ordered Sn₀.₅Ge₀.₂₅Si₀.₂₅O₂ [Cmmm], -1.2% uniaxial strain along [001]; PBEsol (remark: without LO-TO splitting); highest Γ-point phonon frequency: 803 cm⁻¹
half-Heusler CoSbTi; rev-vdW-DF2 (remark: without LO-TO splitting); highest Γ-point phonon frequency: 253 cm⁻¹; vs observed: highest zone-centre phonon 264 cm⁻¹ (half-Heusler, 300 K, Raman spectroscopy)
AgAlO2 [P63/mmc]; PBEsol (remark: without LO-TO splitting); highest Γ-point phonon frequency: 782 cm⁻¹; vs observed: AgAlO2 (3-layer polytype, R-3m): highest zone-centre phonon 711 cm⁻¹ (powder, Raman)
HfSi5Ge6 [Cm]; SevenNet-l3i5 (machine-learned potential) (remark: without LO-TO splitting); highest Γ-point phonon frequency: 397 cm⁻¹
wurtzite Si₀.₅Ge₀.₅ [P6₃mc], +1.6% biaxial strain in the (10-10) plane; Tersoff (force field) (remark: without LO-TO splitting); highest Γ-point phonon frequency: 441 cm⁻¹; vs observed: Si0.5Ge0.5 (diamond-type random alloy, Fd-3m): highest zone-centre phonon 490 cm⁻¹ (film, 300 K, Raman scattering)
ordered Ba₁.₅Sr₁.₅MnN₃ [P-6]; PET-OMat-S (machine-learned potential) (remark: without LO-TO splitting); highest Γ-point phonon frequency: 745 cm⁻¹
ordered ZnS₀.₂₅Se₀.₅Te₀.₂₅ [P3m1]; PET-MAD-S 1.6 (machine-learned potential) (remark: without LO-TO splitting); highest Γ-point phonon frequency: 304 cm⁻¹
CrB-type CaSi; PET-OMat-S (machine-learned potential) (remark: without LO-TO splitting); highest Γ-point phonon frequency: 377 cm⁻¹; vs observed: CaSi (Cmcm): highest zone-centre phonon 355.9 cm⁻¹ (film, micro-Raman at room temperature)